Formula	Space group	System	measured	Functional	Volume [Å³ per atom]
Zn₃S₂Se	P6₃mc, #186	-	-	Stillinger-Weber (force field)	20.9
C₃H₆N₂S	P2₁/c, #14	external pressure of 1 GPa	C3H6N2S (P21/c) at ambient pressure: volume 9.55 Å³/atom (120 K, diffraction)	PET-OMAD-S+D3(BJ) (machine-learned potential)	8.2
BiZnPTe	R3̄m, #166	(0001) biaxial strain, ε = -0.5%	-	PET-OMat-S+D3(BJ) (machine-learned potential)	24.9
CGe₂Si₅	Pmm2, #25	-	-	GFN1-xTB (tight binding)	19.2
VSn₂S₄Se₂	P3̄m1, #164	-	-	rev-vdW-DF2	22.1
NaBiS₂	R3̄m, #166	initial space group R3̄m	-	r2SCAN+rVV10	23.4
RuCo4Al5	Cmmm	-	-	DFT-PBEsol	11.7
Ta₂W₃Ti₂	R3̄m, #166	-	-	OFR2	16.3
NiCo3Ge3Si	R3	-	-	HSE12s	11.5
CaGe₄O₉	C2, #5	(010) biaxial strain, ε = -1%	-	rigid-ion Morse (force field)	12.7
VPt2S2Se4	P3m1	spins alternating (10-10) planes	-	rev-vdW-DF2	19.8
ordered Cu₂Zn₀.₅Cd₀.₅AlTe₄	Amm2, #38	-	-	SevenNet-0 (machine-learned potential)	28.7
MoF₆	R3̄, #148	-	MoF6 (Pnma): volume 14.84 Å³/atom (diffraction)	r2SCAN+D3(BJ)	13.9
YTaS₄	P2/m, #10	-	-	BEEF-vdW	25.1
WSnS₂Se₂	P6̄m2, #187	-	-	r2SCAN+D3(BJ)	21.4
ZrCrSb	Pnma, #62	uniaxial strain ∥ [010]: -0.8%	-	SevenNet-l3i5 (machine-learned potential)	19.2
YbLa2O4I	P4/mmm	-	-	DFT-PBEsol	19.1
face-centered cubic Pd	-	(111) biaxial strain, ε = +0.75%	unstrained Pd (Fm-3m): volume 14.75 Å³/atom (diffraction)	GFN1-xTB (tight binding)	15.9
CoMn	Pnma, #62	-	-	DFT-PBEsol	10.0
TaAs2BiO10	Fmm2	at 8 GPa	-	DFT (LDA)	11.2
COTe	R3m	-1% uniaxial strain along [11-20]	-	rVV10	26.1
rock-salt HgTe	-	external pressure of 1 GPa	HgTe (F-43m) at ambient pressure: volume 33.85 Å³/atom (diffraction)	WC	26.8
Cr₂PdS₆	P3̄1m, #162	external pressure of 2 GPa	-	MS-B86bl	17.9
CuInBr₄	C2/m, #12	(100) biaxial strain, ε = +1.2%	-	rev-vdW-DF2	27.4